{"formula": "orthorhombic rubidium tetrachlorocuprate(II)", "sg": "Cmce", "xc": "r2SCANh", "heat of formation [eV atom⁻¹]": -1.7}
{"formula": "Cs2Hg3S4", "sg": "Ibam", "xc": "DFT (PBE)", "heat of formation [eV atom⁻¹]": -0.6}
{"formula": "tiemannite (mercury(II) selenide)", "xc": "rev-vdW-DF2", "νTO(Γ) [cm-1]": 117, "experiment": "zone-centre TO phonon 121 cm⁻¹ (cubic)"}
{"formula": "caesium silver bismuth chloride double perovskite", "xc": "HSE06+D3", "heat of formation [eV atom⁻¹]": -1.6}
{"formula": "LBO (LiB3O5)", "sg": "Pna21", "xc": "HSE06 hybrid DFT", "a-axis length [Å]": 8.413, "lattice parameter b [Å]": 7.338, "lattice constant c [Å]": 5.207, "experiment": "a = 8.445, b = 7.365, c = 5.156 Å (273 K, diffraction, on the paper's own axes)"}
{"formula": "zinc blende aluminum monophosphide", "sg": "F-43m", "xc": "revTPSS", "heat of formation [eV atom⁻¹]": -0.6, "experiment": "formation enthalpy -166.5 kJ/mol, or -0.8628 eV/atom (single crystal, 298 K)"}
{"formula": "Sr2ZnSn2OS6", "sg": "P-421m", "xc": "r2SCAN0", "cell volume per atom [Å^3/atom]": 25}
{"formula": "filled skutterudite LaRu4P12", "xc": "LAK", "a-axis length [Å]": 8.145, "experiment": "a = 8.06 Å (filled skutterudite)"}